crystal  space group  system  method  formation energy from the elements [eV/atom]  expt.
alpha-quartz-type GaAsO4  -  -  GGA-PBE  -1.5  formation enthalpy -240.6 kcal/mol (298 K)
Rb2HfS3  Cmc21  -  GGA-PBE  -1.4  -
tI-Na2ZnSn5  -  -  GGA-PBE  -0.1  -
CuAuI2 (copper gold iodide)  No. 67  -  r2SCAN+D3  -0.1  -
FeScO3 (iron scandium oxide)  No. 62  -  r2SCAN+U  -2.8  -
VReCl6 (vanadium rhenium chloride)  No. 58  -  r2SCAN+U  -1.1  -
Sn4Se3S  No. 6  -  HSE06+D3  -0.5  -
Ra2ZrO4 (radium zirconium oxide)  No. 139  -  HSE  -3.1  -
RhAsS  No. 198  -  r2SCAN+rVV10  -0.8  -
La2NiAlI (lanthanum nickel aluminum iodide)  No. 187  -  r²SCAN  -0.9  -
KIrS2  P63/mmc  -  r2SCAN+rVV10  -0.9  -
RbMgVO4 (rubidium magnesium vanadium oxide)  No. 146  -  r²SCAN  -2.7  -
MgCd4S5 (magnesium cadmium sulfide)  No. 82  -  HSEsol  -0.9  -
GdSi (gadolinium silicide)  No. 62  -  r²SCAN  -0.8  -
Li4MoO5 (lithium molybdenum oxide)  No. 79  -  r2SCANh  -2.3  -
La2Zr2O7  Fd-3m  -  r²SCAN  -3.8  formation enthalpy -4102 kJ/mol (powder, 298 K, high-temperature oxide melt drop solution calorimetry)
NiMnSc2O6 (nickel manganese scandium oxide)  No. 14  -  r2SCAN+U+rVV10  -2.8  -
Fe3Si2Te6  No. 163  -  r²SCAN  0.0  -
CrNi7C (chromium nickel carbide)  No. 216  -  GGA-PBE  0.1  -
Gd2UO4Se  No. 166  -  r²SCAN  -3.5  -
Cs5AuSn4  P-1  -  r²SCAN  -0.4  -
Ag4Hf3O8 (silver hafnium oxide)  No. 166  -  GGA-PBE  -2.0  -
Na2HgIn intermetallic  No. 216  -  r²SCAN  -0.2  -
VIrAl intermetallic  No. 194  -  GGA-PBE  -0.5  -
La3AgSnS7 (lanthanum silver tin sulfide)  No. 173  -  HSE  -1.7  -
W3MoO8 (tungsten molybdenum oxide)  No. 1  non-spin-polarized  r²SCAN  -2.1  -
Fr2CsScCl6 (francium cesium scandium chloride)  No. 14  -  r2SCAN+rVV10  -2.4  -
Na3PS4  No. 121  -  r2SCAN+rVV10  -1.0  -
Li2Co3SbO8  No. 166  -  r2SCAN+U  -1.6  -
SbAsP2Se6  No. 8  -  vdW-DF-cx  -0.1  -
K3MoReO8 (potassium molybdenum rhenium oxide)  No. 160  -  r²SCAN  -2.2  -
Cu3PtTe2I3  No. 156  -  r2SCAN+rVV10  -0.3  -